First-principles data

| formula | space group | method | volume [Å³/atom] | experiment |
|---|---|---|---|---|
| TiSb2 | I4/mcm | PET-OMAD-S (machine-learned potential) | 21 | volume = 21.51 Å³/atom (293 K, diffraction) |
| Co3Au | Pm-3m, no. 221 | PET-OMat-S (machine-learned potential) | 13 | - |
| ordered YSc0.5Al0.25In0.25N2 | Pm, no. 6 | MACE-MPA-0 (machine-learned potential) | 13 | - |
| Nb3Se2S4 | P1, no. 1 | rev-vdW-DF2 | 21 | - |